Computed values

GGA-PBEsol run on Ge1 Se1, free-standing 2D crystal, isotropic in-plane strain of -1.5% finished: IP = 4.01 eV
AM05 run on O8 Ti3 W1 in C2/m finished: mean density of states in a window of roughly ±0.4 eV centred on EF = 0.552 states/eV per atom
HSE03 run on Cu1 Ga1 S1 Se1 in Pmm2, in the unit cell of CuInSSe finished: computed minimum direct energy gap = 0.606 eV [experimental value: unstrained Cu1 Ga1 S1 Se1 (I-42d): optical gap 1.92 eV (temperature not clearly stated, probably 77 K, absorption)]
r²SCAN run on CaZnSi₂O₆ clinopyroxene finished: lowest zone-center optical phonon frequency (negative if imaginary) = 107.3 cm^-1, average ε∞ = 3.057, directionally averaged long-wavelength refractive index = 1.748 [experimental value: refractive index 1.72 (powder, at 589 nm, middle principal value, optical microscopy)]
PET-MAD-S 1.6 (machine-learned potential) run on SnWO5 in Pmn21 finished: volume per atom = 14.0 A^3/atom
GGA-PBEsol run on beta-MoGe₂ in I4/mmm, (001)-plane biaxial strain: +0.5% finished: volume per atom = 14.9 A^3/atom [experimental value: unstrained MoGe2 (Pnma): volume 15.65 Å³/atom (diffraction)]
PET-OMAD-S+D3(BJ) (machine-learned potential) run on ordered Hg₀.₅Cd₀.₅Se in P3m1, strained +3% in shear between [11̄00] and [0001] (remark: without LO-TO splitting) finished: highest-frequency Γ mode without LO–TO splitting = 192 cm^-1
RPBE run on Ca2 O6 Si1 Ti1 in P4/mmm (remark: doubtful: it includes the strain energy of another functional's geometry) finished: formation energy from the elements = -2.66 eV atom⁻¹
GGA-PBE run on 2H-CuInO₂, +3.6% biaxial strain parallel to (0001), zero out-of-plane strain finished: strain energy Es = 24.41 meV atom⁻¹, average in-plane stress (σxx + σyy)/2 (tensile > 0) = 7.024 GPa
r²SCAN run on ordered Sc₀.₇₅In₀.₂₅N in P2₁/m, -1.5% axial strain in the [100] direction finished: volume per atom = 11.7 A^3/atom
PBEsol+D3(BJ) run on Na2 S1 in P4₂/mnm (remark: doubtful) finished: hole conductivity effective mass (directional harmonic mean) = 0.982 m0
GGA-PBE run on Cr2 Fe1 N1 Ru1 in P4/mmm, under 3 GPa pressure finished: mean density of states in a window of roughly ±0.2 eV centred on EF = 1.246 states/eV per atom
PET-OMAD-S+D3(BJ) (machine-learned potential) run on La1 O3 Y1 in P3m1 finished: volume per atom = 14.5 A^3/atom
r2SCANh run on Mg1 S1 Se2 Zn2 in P3̄m1 finished: computed bandgap = 0.98 eV
GGA-PBE run on Ba2 O6 Sn1 Ti1 in Pmm2 finished: computed bandgap = 1.81 eV
GGA-PBEsol run on Ni3 Pt1 in Pmmm finished: formation energy from the elements = -0.03 eV atom⁻¹
PBE+D3(BJ) run on Pt1 Te1 in R3̄m, (0001)-plane biaxial strain: +2% finished: εzz (z normal to the (0001) plane) = -2.436 %
GGA-PBE run on F6 K1 Sn1 Tl1 in P3m1 finished: Hill shear modulus = 6.19 GPa, VRH-averaged elastic modulus E = 17.01 GPa, elastic stiffness c11 = 40.02 GPa, elastic stiffness c12 = 18.94 GPa, elastic stiffness c13 = 13.85 GPa
GGA-PBEsol run on HfZrSe3Te, sheet, -0.5% biaxial strain in its plane finished: mean nearest-neighbour (NN) spacing = 2.684 Å, distance between the outermost atomic planes = 3.433 Å, distance from hafnium to the closest atom in its first coordination shell = 2.629 Å, largest Hf–ligand distance in the first coordination shell = 2.883 Å
GGA-PBE run on B3 Ru2 in P6₃/mmc finished: mean density of states in a window of roughly ±0.2 eV centred on EF = 0.209 states/eV per atom
GGA-PBEsol run on Mg2 O3 Zn1 in I4/mmm, (001)-plane biaxial strain: -0.75% finished: volume per atom = 9.4 A^3/atom
GGA-PBEsol run on GaAlN2 in F-43m (remark: doubtful: it includes the strain energy of another functional's geometry) finished: relative energy vs. P4̄m2 ordering = 3.470 meV atom⁻¹
GGA-PBE run on N5 Nb4 V1 in I4/mmm finished: volume per atom = 10.5 A^3/atom
HSE06@PBE run on Ge3 N4 in I4̄3d, +2.4% strain along [110], no Poisson relaxation finished: computed minimum direct energy gap = 2.978 eV